Simulation summary

Formula  Space group  Case  experiment  Functional  Theoretical band gap [eV]
GaYBa2Te5  Cmc2_1, orthorhombic  structure from r2SCAN with the rVV10 vdW correction  band gap = 1.08 eV (powder, diffuse reflectance)  HSE06 with spin-orbit coupling  0.82
1T-ZrS2  P-3m1  -  band gap = 1.78 eV (single crystal, optical absorption)  r2SCAN+D4  1.25
chalcopyrite silver aluminum telluride  -  structure from r2SCAN with the rVV10 vdW correction  band gap = 2.27 eV (chalcopyrite, direct)  r2SCANh  2.26
Ba2ZnWO6  Fm-3m  on the r2SCAN structure  -  QSGW with the vertex  5.46